According to HSEsol, Br19LiRb4Sn8Te (space group P1) has an ion-clamped dielectric constant of 4.69, a lowest zone-centre optical mode frequency of 19 1/cm and a highest zone-centre vibrational frequency including the LO shift of 334 1/cm. According to r²SCAN, Ba7Cd2Hf4O21Zn4 (space group C2/m) has a compression modulus of 131 GPa. According to r²SCAN, Sc2Tc3Ni (space group P63/mmc) has a heat of formation of -0.36 eV per atom. According to HSE, CsSm5Te8 (space group C2/m) (remark: without spin-orbit coupling) has a minimum direct CB1–CB2 splitting near the CBM (HSE06, up to 5 eV) of 0.31 eV. At the r²SCAN level, an ordered Hg0.25Zn0.75O(120) slab (space group Pmn21) shows a surface energy of 0.87 J/m^2. At the r²SCAN level, YNi4As2 (space group P42/mnm) shows an electrical resistivity of a square nanowire 8 nm wide at room temperature (r2SCAN) of 35.2 uOhm cm. At the HSEsol level, BaBiHfS6Sc (space group Pc) shows a computed minimum direct band gap of 2.10 eV, a computed band-gap energy (incl. SOC) of 1.68 eV, a density ρ of 5.49 g cm⁻³ and a formation energy ΔE_cp relative to the most competing phases of 40 meV per atom. According to r2SCAN+rVV10, BiCs2RbTe3 (space group Pnma) has a density ρ of 4.50 g cm⁻³, a formation energy ΔE_cp relative to the most competing phases of 37 meV per atom and a cohesive energy per atom of 2.72 eV per atom. According to r²SCAN, stannite Cu2GeHgS4 (space group I-42m) has a κ_lat along the a axis at room temperature from the phonon Boltzmann equation in r2SCAN of 2.12 W/(m·K), a κ_lat,b (300 K, BTE, r2SCAN) of 2.12 W/(m·K), a lattice contribution to the c-axis thermal conductivity at room temperature from Boltzmann transport theory at the r2SCAN level of 1.14 W/(m·K), a Λ_50 at room temperature (phonon BTE, r2SCAN) of 52.6 nm, a r2SCAN-BTE orientationally averaged lattice thermal conductivity at room temperature in the isotopically pure limit of 1.80 W/(m·K) and a Γ_4ph/Γ_total of heat-carrying phonons at room temperature (r2SCAN, BTE) of 28.2 %. According to r²SCAN, Ni2Y (space group Fd-3m) has a compression modulus of 129 GPa. According to r2SCAN+U, BO3W (space group C2/c) (remark: without scattering by spins) has a BTE-calculated LTC along the a axis at room temperature using r2SCAN+U of 32.24 W/(m·K), a b-axis κ_L at room temperature from the phonon BTE with r2SCAN+U of 26.53 W/(m·K), a r²SCAN+U Boltzmann transport lattice thermal conductivity κ_lat along [001] at room temperature of 28.14 W/(m·K), a lattice thermal conductivity along the most conductive direction at room temperature (BTE, r2SCAN+U) of 32.94 W/(m·K) and a r2SCAN+U BTE mean phonon thermal conductivity at room temperature neglecting phonon-isotope scattering of 29.62 W/(m·K). According to GGA-PBEsol, CaHfN3Zr (space group P3m1) has an average volume per atom of 12.4 Å3/atom. At the GGA-PBEsol level, Au2Si (space group Fm-3m) shows a density ρ of 13.31 g cm⁻³, a formation energy ΔE_cp relative to the most competing phases of 27 meV per atom and an electronic DOS g(E_F) of 0.37 per eV per atom. According to Boltzmann equation in PET-MAD, on a structure that the potential relaxed and DFT didn't, PdSSn (space group Pca21) (temperature: 300) has an off-diagonal fraction κ_OD/κ_L at room temperature (phonon Boltzmann transport, MLFF) of 1.00 %, a four-phonon scattering fraction for heat-carrying phonons at room temperature (BTE, MLIP) of 4.0 %, a thermal-conductivity-weighted median phonon mean free path at room temperature from the BTE with a machine-learning interatomic potential of 107.7 nm, a phonon thermal conductivity along a at room temperature from the BTE with MLIP force constants of 10.92 W/(m·K), a κ_ph,b (300 K, MLIP + BTE) of 9.19 W/(m·K) and a c-axis lattice thermal conductivity at room temperature from the Boltzmann transport equation with a machine-learned potential of 11.69 W/(m·K). At the r²SCAN level, CdCr2Te4 (space group Fd-3m) shows a magnetic moment of 0.86 μ_B/atom. At the r2SCAN+rVV10 level, KPd2Se3 (space group P-3m1) shows an electron effective mass in the lightest direction of 0.35 m₀, a largest principal value of the conduction-band effective mass tensor of 11.08 m₀, a vertical energy gap from the conduction band edge to the next band up of 0.73 eV, a minimum energy separation to the next conduction band for states near the CBM of 0.51 eV, a splitting between the spin-up and spin-down conduction band minima of 0.00 eV and a smallest principal effective mass of holes of 0.83 m₀. At the r²SCAN level, Ti2V4C5 (space group R-3m) shows an average volume per atom of 9.9 Å3/atom. At the r2SCAN+rVV10 level, BaCdSn19Sr3Zn3 (space group R3m) shows a heat of formation of -0.25 eV per atom. According to r2SCAN+rVV10, BiK3Te3 (space group P213) has a computed minimum direct band gap of 1.78 eV. According to r²SCAN, Ga2Ge6MnRu4 (space group I4122) has a highest magnetic moment on any atom of 2.61 μB, a magnetisation μ_0M of 0.00 T, an abs(P(E_F)) of 0.00 % and an energy of the lowest non-ferromagnetic order relative to the ferromagnetic state of -25 meV per magnetic atom. At the HSE06 with spin-orbit coupling where it matters, over all directions level, Ga2P4SnZn (space group I-42m) shows an electron effective mass m* of 0.58 m₀. According to HSE, AlHgSbTe (space group Pmm2) has a computed electronic band gap of 0.30 eV. According to r2SCAN+rVV10, rock-salt AgCl (space group Fm-3m) has an average volume per atom of 20.8 Å3/atom. Measurements on it find a volume of 21.33 Å³/atom (diffraction). At the r²SCAN level, a C10MgSi10(11-20) slab (space group R3m) shows an ionization energy of 5.34 eV.